Computed values

CoPd2Se4 in C2/m; PBEsol; volume 17.4 Å³ per atom
Li4CaSb2 in R-3m; HSE06; volume 21.7 Å³ per atom
GdY2Zn6Al6 in Fmmm; MACE-MPA-0 (machine-learned potential); volume 18.7 Å³ per atom
Pb2MgGeSe3S in Pmm2; PET-OMat-S (machine-learned potential); volume 25.6 Å³ per atom
rock-salt tin selenide in Fm-3m; r2SCANh; volume 27.1 Å³ per atom; vs experimental value: volume = 27.27 Å³/atom (diffraction)
TaPt in Pmma; PBEsol; volume 15.9 Å³ per atom
Th2Ge in I4/mcm; PBEsol; volume 26.7 Å³ per atom
Zr6RuSi2 in P-62m; LDA; volume 18.7 Å³ per atom
praseodymium aluminate in Pm-3m; r2SCAN; volume 10.5 Å³ per atom; vs experimental value: PrAlO3 (R-3c): volume = 10.78 Å³/atom (diffraction)
In8Te2Se3S3 in Cm; r2SCAN+D3(BJ); volume 30.1 Å³ per atom
Cu3AgAl3 in P1; PBEsol; volume 13.6 Å³ per atom
Pd4Ag3 in Immm; r2SCAN+SOC; volume 15.8 Å³ per atom